First-principles data

Within PBEsol, the gold bismuth fluoride AuBiF6 in #225 is found to have a cell volume per atom of 20.3 Å³/atom. In experiments on B13N2 (R-3m), the volume is 7.00 Å³/atom (297 K, diffraction). rhombohedral boron subnitride B13N2 was studied in PBEsol, where its cell volume per atom equals 7.1 Å³/atom. When unstrained NbAu2 (P6/mmm) is measured, the volume is 16.69 Å³/atom (diffraction). the Nb-Au compound NbAu2 in #191 (biaxially strained by -1.5% in the (11-20) plane) was studied in r2SCAN, where its cell volume per atom equals 16.9 Å³/atom. Within PBEsol, the barium strontium aluminum fluoride BaSrAl2F10 in #5 is found to have an E_f of -3.67 eV/atom. the iron gold silicide Fe2Au5Si in #55 was studied in MACE-MPA-0 (machine-learned potential) (remark: not the ground state; doubtful: it relaxed to a cell whose proportions differ from the given one's by over 8%), where its cell volume per atom equals 16.5 Å³/atom. the tantalum telluride Ta6Te in #15 was studied in r2SCAN, where its incompressibility equals 143 GPa. Within LDA, the potassium thallium bromide KTlBr2 in #166 is found to have a θD from the mean sound velocity of 136.6 K. Within AM05, the nickel indium aluminum oxide NiIn2AlO6 in #146 (remark: doubtful: it includes the strain energy of another functional's geometry) is found to have an E_f of -1.63 eV/atom. Within BEEF-vdW, orthorhombic palladium monogermanide (biaxially strained by -2.4% in the (001) plane) is found to have a D(E) averaged from about 0.2 eV below to about 0.2 eV above EF of 0.318 states/eV per atom, a strain-induced change in total energy of 8.846 meV per atom and an average in-plane normal stress (+ tensile, − compressive) of -3.371 GPa. the Hf-Fe-Cu compound Hf2FeCu in #123 was studied in HSE06, where its wavenumber of the lowest-lying optical phonon at the Brillouin zone centre (negative if imaginary) equals 89.46 cm⁻¹. Within PET-OMAD-S (machine-learned potential), BaSrZrTiO6 in F-43m (+1.5% uniaxial strain along [001]) is found to have a strain-induced change in total energy of 2.369 meV per atom and a σ_uniaxial (tensile > 0) of 3.768 GPa. the Nb-Co compound NbCo2 in #141 was studied in PBEsol, where its D(E) averaged from about 0.4 eV below to about 0.4 eV above EF equals 0.747 states/eV per atom. Within MACE-MPA-0+D3(BJ) (machine-learned potential), In6NP3As2 in #6 is found to have an E_f of -0.10 eV/atom. Experimentally, HfN (Fm-3m) has a Young's modulus of 420 GPa (ceramic, 298 K, stoichiometric, porosity unknown). Experimentally, HfN (cubic, Fm-3m) has a Poisson's ratio of 0.25. Experimentally, HfN (rock salt, Fm-3m) has a shear modulus of 174 GPa. zinc-blende hafnium nitride was studied in MACE-MPA-0 (machine-learned potential), where its VRH shear modulus G equals 70.41 GPa, its E_VRH equals 186.4 GPa, its relative energy vs. the P63/mmc polymorph equals 264.0 meV per atom, its Poisson's ratio (Voigt–Reuss–Hill average) equals 0.323, its polycrystalline longitudinal sound velocity equals 4.909 km/s and its polycrystalline shear wave velocity equals 2.509 km/s. the Rh-Cd compound Rh7Cd in #225 was studied in HSE06, where its computed band gap equals 0.00 eV. Within HSE06+D3(BJ), C13H10N4O5 in #5 (remark: doubtful: the k-points may have missed a band edge, or a crossing of bands) is found to have a me* of 3.57 mₑ.